Q: What does r2SCAN meta-GGA give for Ga7As6Sb (R3m) (+1% biaxial strain in the (0001) plane)?
A: The relative change in the (0001) interplanar spacing is -0.418 %.

Q: What does DFT (PBEsol) give for In4AsPSb2 (I-4) (+0.75% shear strain between [001] and [110])?
A: The strain-induced change in total energy is 0.164 meV per atom and the shear stress σ_s is 0.235 GPa.

Task: estimate the r2SCAN meta-GGA result for MnCo3 (P-6m2) (on the lattice of WCo3).
Answer: net magnetic moment μ 2.26 μB per atom
In experiments on unstrained Co0.75Mn0.25 (alloy, Fm-3m), the saturation moment per atom is 0.5 μB (magnetisation).

Task: estimate the HSE06+BSE result for beryllium telluride (BeTe) (F-43m) (+2.25% shear strain between [110] and [001]).
Answer: real part of the complex refractive index at 589 nm with excitonic effects 3.017
Experimentally, unstrained BeTe (F-43m) has a refractive index of 2.65 (at 589 nm).

Q: What does MACE-MPA-0 (machine-learned potential) give for D023 MnPd3 (remark: not the ground state)?
A: The enthalpy of formation is -0.24 eV/atom.

Q: What does PET-OMat-S (machine-learned potential) give for Sr2AgBi (Pm-3m)?
A: The polycrystalline transverse sound velocity is 1.498 km/s and the Θ_D (elastic) is 154.9 K.

Task: estimate the SevenNet-0 (machine-learned potential) result for Au2InBi2 (P21/m) (remark: doubtful: it relaxed to a cell whose proportions differ from the given one's by over 8%).
Answer: atomic volume 26.8 Å^3/atom

Q: What does r2SCAN meta-GGA give for chromium diphosphide (CrP2) (P63/mmc)?
A: The mass per unit volume is 4.373 g cm⁻³, the average nearest-neighbor distance is 2.201 Å, the unit-cell parameter a is 3.214 Å, the c lattice constant is 9.675 Å and the mean distance between the P site and its first-shell neighbors is 2.156 Å.

Q: What does PET-MAD-S 1.6 (machine-learned potential) give for CrB-type niobium monoboride (+1% biaxial strain in the (010) plane)?
A: The strain-induced change in total energy is 3.875 meV per atom and the mean in-plane stress (negative in compression) is 5.444 GPa.

Q: What does DFT (PBEsol) give for AlB2N2P (P3m1)?
A: The calculated band gap is 0.50 eV.

Q: What does HSE06 hybrid DFT give for Ca2AlTaO6 (Fm-3m)?
A: The enthalpy of formation is -3.17 eV/atom.

Q: What does HSE06 hybrid DFT give for Sr2PdAg (P4/mmm)?
A: The calculated band gap is 0.00 eV.

Q: What does DFT (PBEsol) give for BaIrRhO6 (P312) (at 2 GPa) (remark: doubtful: the average over energy may be far from the value at the Fermi level itself, and can even change the other way)?
A: The electronic density of states near the Fermi level (within about 0.2 eV) is 0.662 states/eV per atom.

Q: What does MACE-MPA-0 (machine-learned potential) give for Ca2BiNbO6 (C2/m)?
A: The shear modulus (VRH average) is 46.99 GPa, the isotropic Young's modulus in the Voigt–Reuss–Hill (VRH) scheme is 125.5 GPa, the isotropic Poisson ratio (VRH) is 0.336, the speed of sound (longitudinal, polycrystalline) is 5.884 km/s, the polycrystalline transverse sound velocity is 2.924 km/s and the Θ_D (elastic) is 401.1 K.

Q: What does DFT-LDA give for Co2NiSn (P4/mmm) (remark: doubtful: it relaxed to a cell whose proportions differ from the given one's by over 8%; without LO-TO splitting)?
A: The highest Γ-point phonon frequency is 279 cm⁻¹.

Q: What does SevenNet-l3i5 (machine-learned potential) give for Na4NiPtSe4 (Cm)?
A: The enthalpy of formation is -0.79 eV/atom.